A (010) surface slab of BaSnS2 (~12 Å thick, outermost Ba replaced by Ca) was studied in DFT (PBEsol), where its conduction band minimum below the vacuum level equals 2.7 eV.
Within HSE06@PBE, the (11-20) ordered In0.5Ga0.5N surface [R3m] (10.2 Å thin film) is found to have a conduction band minimum below the vacuum level of 4.7 eV.
Within DFT (PBEsol), the (110) ordered Mg0.5Zn0.5O surface [P4/mmm] (8.5 Å thin film) is found to have a conduction band minimum below the vacuum level of 3.3 eV.
A sheet of Al2SeS [P63mc] (1 layer) was studied in DFT (LDA), where its conduction band minimum below the vacuum level equals 4.1 eV.
As measured, WS2 (R3m) has an electron affinity of 3.62 eV (film, 1 layer, inverse photoemission with UPS). A nanosheet of tungstenite (tungsten disulfide) [P6_3/mmc] (5L) was studied in DFT (r2SCAN), where its conduction band minimum below the vacuum level equals 4.1 eV.
Within PBE+rVV10L, the (010) surface of RbYCdAs2 [Cmc21] (15.0 Å film) is found to have a conduction band minimum below the vacuum level of 3.2 eV.
As measured, BaS (cubic, Fm-3m) has an electron affinity of 0.84 eV (800 K). the (110) rock-salt barium sulfide surface (13.7 Å thin film) was studied in DFT (PBE), where its conduction band minimum below the vacuum level equals 1.9 eV.
A (001) surface slab of strontium sulfide (SrS) (~12 Å thick, outermost Sr replaced by Mg) was studied in revPBE, where its conduction band minimum below the vacuum level equals 4.0 eV.
The (110) surface of zinc-blende AlP [F-43m] (11.7 Å film) was studied in DFT (LDA), where its conduction band minimum below the vacuum level equals 4.7 eV.
The (11-20) surface of InAlAsSb [R3m] (4.4 Å film) was studied in SCAN, where its conduction band minimum below the vacuum level equals 3.7 eV.
Within DFT (PBE), the (110) AgBiO2 surface [Pmc2_1] (10.6 Å thin film) is found to have a conduction band minimum below the vacuum level of 2.7 eV.
A nanosheet of Sn2PtS2Se4 [Cm] (2L) was studied in vdW-DF-cx (remark: doubtful), where its conduction band minimum below the vacuum level equals 5.0 eV.
Within PBE0@PBE, a (001) surface slab of zirconium germanate (ZrGeO4) (thickness ≈ 10 Å) is found to have a conduction band minimum below the vacuum level of 2.6 eV.
A (001)-oriented surface of calcium iodide (CaI2) [Pnnm] (6.8 Å thin film) was studied in HSE06@PBE, where its conduction band minimum below the vacuum level equals 2.0 eV.
the (11-20) CdZnSSe surface [P3m1] (6.2 Å thin film) was studied in PBE0@PBE, where its conduction band minimum below the vacuum level equals 3.4 eV.
Experiment gives LiNbO3 (R3c) an electron affinity of 1.5 eV. Within vdW-DF2, the (10-11) ilmenite-type lithium niobate surface [R-3] (4.3 Å thin film) is found to have a conduction band minimum below the vacuum level of 4.3 eV.